## triclinic Bi(N3)3 (bismuth(III) azide) (space group #2), (1-11) surface
r2SCAN+rVV10 results
surface energy: 0.35 J/m2

## perovskite lanthanum indium oxide
PBEsol results
cell volume per atom: 13.9 Å^3/atom
expt.: volume = 13.97 Å³/atom (295 K, diffraction)

## monoclinic Li3Cu7P4 (space group #12)
r²SCAN results
B_0: 92 GPa

## rhombohedral SnBi2Se (space group #166)
r2SCAN+rVV10 results
shear modulus μ: 35 GPa
tensile modulus: 87 GPa

## Nd5AgTe4 (space group I4/m)
r²SCAN results
volumetric mass density: 7.04 g/cm3
ΔE vs. competing phases: 9 meV/atom
density of states at the Fermi level: 0.38 per eV per atom

## monoclinic Nb2B5 (space group #15)
r²SCAN results
net spin moment: 0.00 μ_B/atom

## orthorhombic CuHgInTe3 (space group #20)
the study of doping limits (r2SCAN+rVV10, against HSE06's band edges) results
p-type pinning energy relative to the VBM: -0.04 eV
depth of the n-type pinning level below the bottom of the conduction band: 0.20 eV
minimum of the electron and hole doping limits: -0.04 eV

## orthorhombic BaB4Se7(010) slab (space group #31)
r²SCAN results
valence band maximum below the vacuum level: 4.78 eV

## orthorhombic AgAsS(100) slab (space group #62)
r2SCAN+rVV10 results
valence band maximum below the vacuum level: 4.73 eV

## triclinic Cu3(AsO4)2 (copper(II) orthoarsenate) (space group #2)
r²SCAN results
E_f: -1.08 eV/atom
expt.: Cu3(AsO4)2 (P21/c): formation enthalpy = -1522.6 kJ/mol (298 K)

## MoSi2-type Hf2Cu(110) slab
r²SCAN results
ΔE_ads of undissociated H2O at the r²SCAN level: -1.10 eV

## Li4As2O7 (space group P-1)
r²SCAN results
ε_STH − ε_VBM: 2.72 eV
self-trapped hole (STH) binding energy: 1.026 eV